Calculated properties

When AgIn₂AsS₂ (space group #119) is calculated with PET-MAD-S 1.6 (machine-learned potential), the bulk modulus K is 54 GPa. When ordered AlP₀.₅As₀.₂₅Sb₀.₂₅ (space group #160) is calculated with r2SCAN meta-GGA, the directionally averaged hole effective mass (harmonic mean) is 0.286 m_e. When Mn₃Sn (space group #221) is calculated with r2SCAN meta-GGA (remark: not the ground state; without LO-TO splitting), the highest Γ-point phonon frequency is 186 cm⁻¹. We ran PBEsol+U+SOC on CsAuMnTe2 (space group Cmme) (remark: not the ground state) and found that its magnetic moment is 1.0 μB/atom. When WNb₃C₃ (space group #160) is calculated with r2SCAN meta-GGA, the calculated density is 9.759 g/cm^3, the average nearest-neighbour interatomic distance is 2.177 Å, the lattice constant a is 3.111 Å, the lattice parameter c is 30.37 Å and the average distance from the W site to its 3 nearest neighbors is 2.092 Å. We ran r2SCAN meta-GGA on Ti₃Zn₂Si (space group #123) and found that its cell volume per atom is 15 Å^3/atom. When MgSc2ZrO (space group P4/mmm) is calculated with r2SCAN meta-GGA, the ρ0 × λ (∥ c) is 11.28 10⁻¹⁶ Ω m². When BaMgAg (space group #129) is calculated with HSE06 hybrid DFT, the bulk modulus K is 21 GPa. When hafnium(IV) fluoride (HfF₄) (space group #43) is calculated with HSEsol+SOC, the theoretical Eg is 8.9 eV. When HfTa₂NbC₄ (space group #25) (on the lattice of HfTa2VC4) is calculated with HSE06 hybrid DFT, the theoretical Eg is 0.0 eV. When β-CuCNS (space group #186) is calculated with DFT (PBEsol), the lowest ω_opt(Γ) (< 0 if imaginary) is 29.50 cm⁻¹, the relative permittivity εr (electronic contribution, averaged over directions) is 5.038, the mean long-wavelength refractive index is 2.245 and the birefringence Δn (ne − no) is 0.587. When Ti₆TaMoGe₄ (space group #12) is calculated with LAK, the electronic density of states near the Fermi level (within about 0.4 eV) is 0.682 states/eV per atom. As measured, NbNO (P21/c) has a = 4.97, b = 5.033, c = 5.193 Å (298 K, X-ray diffraction, on the paper's own axes). We ran r2SCAN meta-GGA on baddeleyite-type NbNO (space group #14) (+1% biaxial strain in the (010) plane) and found that its lattice constant a is 5.032 Å, its unit-cell edge length b is 5.007 Å, its lattice parameter c is 5.248 Å, its calculated density is 6.265 g/cm^3, its average nearest-neighbour interatomic distance is 2.005 Å and its shortest N nearest-neighbour distance is 2.045 Å. We ran DFT (PBEsol) on SrAlPdGe2 (space group I-4m2) and found that its lowest ω_opt(Γ) (< 0 if imaginary) is -26.42 cm⁻¹. We ran mBEEF on Cd3SnSe4 (space group I-42m) (-1% uniaxial strain along [100]) and found that its cell volume per atom is 31 Å^3/atom. When Zr4Mo4Al3Ga (space group Amm2) is calculated with r2SCAN meta-GGA, the lattice constant a is 5.402 Å, the unit-cell edge length b is 5.402 Å, the lattice parameter c is 14.88 Å, the calculated density is 6.876 g/cm^3, the average nearest-neighbour interatomic distance is 2.734 Å and the shortest Ga nearest-neighbour distance is 2.728 Å. We ran SevenNet-0 (machine-learned potential) on TaZrVN3 (space group P-6) (remark: without LO-TO splitting) and found that its highest Γ-point phonon frequency is 579 cm⁻¹. We ran r2SCAN meta-GGA on Na₅InO₄ (space group #12) and found that its calculated density is 3.169 g/cm^3, its average nearest-neighbour interatomic distance is 2.211 Å, its lattice constant a is 5.495 Å, its unit-cell edge length b is 10.72 Å, its lattice parameter c is 5.451 Å and its angle β between the conventional lattice vectors a and c is 106.5 degrees. We ran r2SCAN meta-GGA on Mg₆TiO₈ (space group #225) (+0.75% uniaxial strain along [001]) and found that its cell volume per atom is 10 Å^3/atom. We ran r2SCAN meta-GGA on V₂PdCuS₄ (space group #164) and found that its calculated density is 5.214 g/cm^3, its average nearest-neighbour interatomic distance is 2.247 Å, its lattice constant a is 3.166 Å, its lattice parameter c is 14.68 Å and its average distance from the Cu site to its 2 nearest neighbors is 2.152 Å. We ran PBEsol+D3(BJ) on Ga3AlPAs3 (space group Amm2) (+1.5% biaxial strain in the (001) plane) and found that its cell volume per atom is 22 Å^3/atom. We ran DFT-LDA on AuGaTe₂ (space group #1) (-1% biaxial strain in the (001) plane) and found that its theoretical Eg is 0.2 eV. We ran DFT-LDA on YGaN₂ (space group #122) and found that its cell volume per atom is 13 Å^3/atom. When Mn₂Ge (space group #194) is calculated with HSE06 hybrid DFT (remark: doubtful), the cell volume per atom is 17 Å^3/atom.